Crystal; Space group; Case; expt.; Theory; Remark; Result
TiNiGe; Pnma; -; -; GGA-PBE; -; volume per atom 14.0 Å^3/atom
tetragonal MoFeIn; I4mm, no. 107; -; -; GGA-PBE; -; magnetic moment 0.47 μ_B/atom
M'-yttrium tantalate; P2/c, no. 13; ε_biax = +3% in the (100) plane; -; GGA-PBEsol; -; electron effective mass 1.87 m_0
orthorhombic Ag5CuSn2; Pmm2, no. 25; +1.5% strain along the [100] axis, no transverse cell relaxation; -; PW91; -; near-Fermi-level density of states (DOS, window half-width ≈ 0.2 eV) 0.267 states/eV per atom
cubic ruthenium; Fm-3m, no. 225; -; -; GGA-PBE; -; "near-Fermi-level density of states (DOS, window half-width ≈ 0.2 eV) 1.122 states/eV per atom; average electron speed at the Fermi level 6.610 10⁵ m/s"
TiSiO4; F-43m; -; -; MACE-MPA-0 (machine-learned potential); -; "shear modulus (VRH average) 26.74 GPa; polycrystalline Young's modulus (Hill) 73.95 GPa; c11 127.2 GPa; c12 94.15 GPa; c44 36.93 GPa; Poisson's ratio (Voigt–Reuss–Hill average) 0.383"
monoclinic La2Lu2N3F3; Pm, no. 6; -; -; r²SCAN; -; "cell length a 6.054 Å; unit cell dimension b 3.708 Å; c 7.029 Å; D_calc 7.656 g/cm^3; average nearest-neighbor distance ⟨d_NN⟩ 2.304 Å; lattice angle β of the conventional cell 92.34 deg"
cubic PtFe; Pm-3m, no. 221; -; PtFe (P4/mmm): saturation moment per atom = 1.7 μB (magnetization); GGA-PBEsol; not the ground state; magnetic moment 1.70 μ_B/atom
tetragonal Ga4Sn3Pb; I-42m, no. 121; -; -; GGA-PBEsol; -; "cell length a 7.762 Å; c 6.162 Å; D_calc 7.535 g/cm^3; average nearest-neighbor distance ⟨d_NN⟩ 2.828 Å; shortest Sn–neighbor distance in the first coordination shell 2.803 Å; longest Sn bond length in the first coordination shell 3.081 Å"
trigonal InAlPAs; P3m1, no. 156; -; -; PET-OMat-S (machine-learned potential); -; E_form -0.34 eV per atom
cubic ordered Hf0.5Zr0.5W2; F-43m, no. 216; ε_biax = +1.5% in the (001) plane; -; GGA-PBE; -; volume per atom 18.8 Å^3/atom
ilmenite zinc metastannate; -; -; a = 5.284, c = 14.091 Å (ilmenite, powder X-ray diffraction); GGA-PBEsol; -; "D_calc 6.734 g/cm^3; average nearest-neighbor distance ⟨d_NN⟩ 2.031 Å; cell length a 5.313 Å; c 14.04 Å; average Zn-site bond length (6 nearest neighbors) 2.158 Å"
monoclinic Cu2InGaO4; P2/m, no. 10; -; -; GGA-PBE; -; E_form -1.15 eV per atom
V2O5; -; sheet, -0.75% biaxial strain in its plane; -; GGA-PBE; -; EA 7.19 eV
monoclinic In4Al4As7Sb; Pm, no. 6; -; -; MACE-MPA-0 (machine-learned potential); -; E_form -0.31 eV per atom
orthorhombic ordered Ta1.5Nb1.5Si2; Amm2, no. 38; -; -; GGA-PBE; -; E_form -0.60 eV per atom
In4P3As; R3m; -; -; PET-OMAD-S (machine-learned potential); -; volume per atom 26.1 Å^3/atom
rhombohedral Zr3Si3N8; R3, no. 146; -; -; TPSS; -; volume per atom 11.9 Å^3/atom
monoclinic ZrSi7C5Ge3; Pm, no. 6; -; -; GGA-PBEsol; -; "D_calc 4.375 g/cm^3; average nearest-neighbor distance ⟨d_NN⟩ 2.003 Å; cell length a 5.870 Å; unit cell dimension b 3.092 Å; c 11.94 Å; lattice angle β of the conventional cell 97.66 deg"
tetragonal Pb3Zr2O7; I4/mmm, no. 139; -; -; revPBE; -; harmonic mean of the directional hole effective masses 0.593 m_0
rhombohedral CuAlC2O6; R-3, no. 148; -; -; GW (G0W0 from PBEsol); -; calculated E_g^dir 2.933 eV
perovskite-type rubidium niobate; Amm2, no. 38; -1.2% strain applied along the [001] axis; -; PBE0; -; calculated E_g^dir 4.965 eV
trigonal CaHg2SnO5; P3m1, no. 156; -; -; HSEsol; -; calculated E_g^dir 0.331 eV
tetragonal Sn2Al; I4/mmm, no. 139; -; -; GGA-PBE; -; "cell length a 3.389 Å; c 12.66 Å; D_calc 6.037 g/cm^3; average nearest-neighbor distance ⟨d_NN⟩ 3.057 Å"
rhombohedral ordered PbS0.6Te0.4; R-3m, no. 166; ε_biax = +0.8% in the (0001) plane; -; MACE-MPA-0 (machine-learned potential); -; volume per atom 30.6 Å^3/atom
rhombohedral TiTaW2Mo4; R-3m, no. 166; -; -; GGA-PBEsol; -; volume per atom 15.6 Å^3/atom
trigonal ReSeTe; P-3m1, no. 164; -; -; PBE+D3(BJ); -; "c33 65.94 GPa; c44 15.37 GPa; Poisson's ratio (Voigt–Reuss–Hill average) 0.283"
monoclinic CsCoPO4; P2_1, no. 4; -; -; r²SCAN; -; largest local spin magnetic moment μ_spin 2.670 μB
orthorhombic ordered Si0.5Ge0.5; Pmma, no. 51; -; -; GGA-PBE; -; "cell length a 3.957 Å; unit cell dimension b 3.963 Å; c 5.598 Å; D_calc 3.811 g/cm^3; average nearest-neighbor distance ⟨d_NN⟩ 2.405 Å"
BaCaTi2O6; Fm-3m; +2.4% biaxial strain in the (001) plane; -; GGA-PBEsol; -; electron effective mass 0.57 m_0
orthorhombic CaYAl8; Cmmm, no. 65; -; -; LDA; -; near-Fermi-level density of states (DOS, window half-width ≈ 0.2 eV) 0.493 states/eV per atom
orthorhombic CoCdB2; Amm2, no. 38; -; -; MACE-MPA-0 (machine-learned potential); -; E_form 0.28 eV per atom